First-principles data

With PBEsol, we obtain for Ti3MoSi4 in Pmmm (-2.25% biaxial strain in the (010) plane) a distance from silicon to the furthest atom in its first coordination sphere of 2.889 Å and an ε$_{⊥}$ (normal to the (010) plane) of 2.914 %.
With PBE, we obtain for a 2D slab of BiSb$_{3}$S$_{6}$ a mean nearest-neighbour distance of 2.517 Å, a lattice parameter a of 3.866 Å and a mean radius of the first coordination shell around the sulfur site of 2.584 Å.
With PBE, we obtain for BiAu$_{2}$S$_{3}$ in P2$_{1}$/c an electron effective mass m* of 1.19 m0.
With GFN1-xTB (tight binding), we obtain for ordered W$_{0.5}$Mo$_{0.5}$Se$_{2}$ in P$\bar{6}$m2 (+3% equibiaxial strain in (0001)) a ΔE vs. the undeformed cell of 18.43 meV/atom and an average of the two in-plane principal stresses (tension taken as positive) of 4.832 GPa.
With PBEsol, we obtain for NaLaZr2O6 in Amm2 (on the lattice of NaLaTi2O6) a mean nearest-neighbour distance of 2.044 Å and an avg. NN distance at the Zr site (6 neighbors) of 1.977 Å.
With rev-vdW-DF2, we obtain for PtTiSe$_{2}$Te$_{2}$ in P$\bar{3}$m1 an electronic DOS in a window of about ±0.2 eV centered on the Fermi energy of 0.591 states/eV per atom, a spin polarisation of the electronic states near the Fermi level of 43.13 % and a largest atomic spin magnetic moment of 0.273 Bohr magnetons.
In experiments on ZrTiSe4 (P2/m) at ambient pressure, the volume is 23.13 Å³/atom (diffraction). Calculations on ZrTiSe4 in P-4m2 (at 2 GPa) with PBEsol yield an atomic volume of 21.5 Å3/atom.
Calculations on ordered W$_{0.5}$Mo$_{0.5}$S$_{0.25}$Se$_{1.75}$ in Cm (+1.5% equibiaxial strain in (100)) with HSE06@PBE yield a theoretical E$_{gap}$ of 1.20 eV.
With vdW-DF2, we obtain for CsPbI$_{3}$ (cesium lead triiodide) in P4/mbm (-4.5% equibiaxial strain in (001)) a ΔE vs. the undeformed cell of 27.30 meV/atom and an average of the two in-plane principal stresses (tension taken as positive) of -2.110 GPa.
With GW (G0W0@PBE), we obtain for Al3PAsSb in P3m1 a theoretical E$_{gap}$ of 1.06 eV.
With r²SCAN, we obtain for Ga$_{6}$Se$_{7}$ in P2$_{1}$/m a theoretical minimum direct energy gap of 1.036 eV.
With TPSS, we obtain for TaLi$_{2}$PO$_{6}$ in R3 a direction-averaged hole mass m$_{h}$ (harmonic mean) of 2.259 m0.
Experimentally, WSe2 (1H monolayer, P63/mmc) has a hole mass of 0.42 m_e (monolayer, doped, scanning SET compressibility). Calculations on 2H-WSe2 in P63/mmc (-0.75% biaxial strain in the (0001) plane) with r²SCAN yield a direction-averaged hole mass m$_{h}$ (harmonic mean) of 0.877 m0.
Experimentally, Cs2AgInCl6 (Fm-3m) has a volume of 28.68 Å³/atom (213 K, diffraction). With PBEsol, we obtain for cesium silver indium chloride double perovskite an atomic volume of 28.0 Å3/atom.
With PBE, we obtain for Mo$_{3}$RuSi$_{8}$ in Cmmm (uniaxial ε_[010] = +2%, ε$_{⊥}$ = 0) an electronic DOS in a window of about ±0.4 eV centered on the Fermi energy of 0.369 states/eV per atom.
With PET-OMat-S (machine-learned potential), we obtain for AlAuFe$_{3}$B$_{7}$ in Pm (remark: without LO-TO splitting) a top zone-centre optical mode of 829 1/cm.
Calculations on ordered Cs$_{3}$SI$_{0.5}$Cl$_{0.5}$ in P$\bar{6}$m2 with LDA yield a direction-averaged hole mass m$_{h}$ (harmonic mean) of 3.193 m0.
Calculations on ordered Ga$_{0.5}$Al$_{0.5}$N in Pmc2$_{1}$ with HSEsol yield a theoretical minimum direct energy gap of 4.124 eV.
Calculations on B$_{5}$NP$_{4}$ in R3m with MACE-MPA-0 (machine-learned potential) yield a compression modulus of 173 GPa.
With r²SCAN, we obtain for SnCd$_{6}$AlZr$_{10}$ in P$\bar{3}$1m an electronic DOS in a window of about ±0.4 eV centered on the Fermi energy of 1.053 states/eV per atom.
With PET-OMat-S (machine-learned potential), we obtain for PdRu$_{3}$Li$_{3}$O$_{8}$ in R$\bar{3}$m a lowest Γ-point phonon frequency excluding acoustic modes (imaginary reported as negative) of -144.9 1/cm.
Calculations on ordered W$_{0.5}$Mo$_{0.5}$S$_{0.5}$Se$_{1.5}$ in P3m1 (+3% biaxial strain in (0001), no Poisson relaxation) with vdW-DF-C09 (remark: doubtful: the gap is so narrow that the bands may be inverted) yield a direction-averaged hole mass m$_{h}$ (harmonic mean) of 0.740 m0.
Calculations on a 2D slab of SnTiSe$_{4}$ (-0.75% in-plane biaxial strain) with PBE yield an E$_{vac}$ − E$_{F}$ of 5.74 eV.
Calculations on RhLi in P$\bar{6}$m2 (-3% biaxial strain in (0001), no Poisson relaxation) with SevenNet-l3i5 (machine-learned potential) (remark: without LO-TO splitting) yield a top zone-centre optical mode of 388 1/cm.
With PBEsol, we obtain for Ce2MnN2Cl2 in I4/mmm a formation enthalpy of -1.56 eV/atom.
Calculations on Si$_{2}$CGe in I$\bar{4}$2d (+1% equibiaxial strain in (001)) with GLLB-SC yield a direction-averaged hole mass m$_{h}$ (harmonic mean) of 0.559 m0.
Calculations on TiVSiGe in Pm with PBEsol yield an electronic DOS in a window of about ±0.2 eV centered on the Fermi energy of 0.661 states/eV per atom and an average electron speed at the Fermi level of 3.357 10⁵ m/s.
In the lab, CuAl2 (I4/mcm) shows a shear modulus of 41.4 GPa (4.2 K, ultrasonic pulse-echo). In the lab, CuAl2 (body-centred tetragonal, I4/mcm) shows a Young's modulus of 105 GPa. Calculations on fluorite-type CuAl$_{2}$ in Fm$\bar{3}$m with PBEsol yield an electronic DOS in a window of about ±0.2 eV centered on the Fermi energy of 0.280 states/eV per atom, an average electron speed at the Fermi level of 11.49 10⁵ m/s, a Voigt–Reuss–Hill shear modulus of 58.64 GPa, a modulus of elasticity (Hill average) of 147.9 GPa, an elastic stiffness c11 of 170.1 GPa and an elastic stiffness c12 of 70.03 GPa.
Calculations on CdLu2S4 in Fd-3m (on the lattice of MgLu2S4) with PBEsol yield a mean nearest-neighbour distance of 2.536 Å and an avg. NN distance at the Cd site (4 neighbors) of 2.495 Å.
With LAK, we obtain for PbK$_{2}$ClF$_{6}$ in Fm$\bar{3}$m an electronic DOS in a window of about ±0.2 eV centered on the Fermi energy of 0.881 states/eV per atom.
Experiment gives unstrained Ir2La (Fd-3m) a volume of 18.92 Å³/atom (diffraction). Calculations on C15 Ir$_{2}$La (+2.4% [110] uniaxial strain) with PBE yield an atomic volume of 19.5 Å3/atom.
Calculations on LiCsTeO$_{4}$ in I$\bar{4}$ with PET-MAD-S 1.6 (machine-learned potential) yield a Voigt–Reuss–Hill shear modulus of 11.80 GPa, a modulus of elasticity (Hill average) of 31.04 GPa, an elastic stiffness c11 of 54.14 GPa, an elastic stiffness c12 of 20.24 GPa, an elastic stiffness c13 of 16.85 GPa and an elastic stiffness c33 of 39.12 GPa.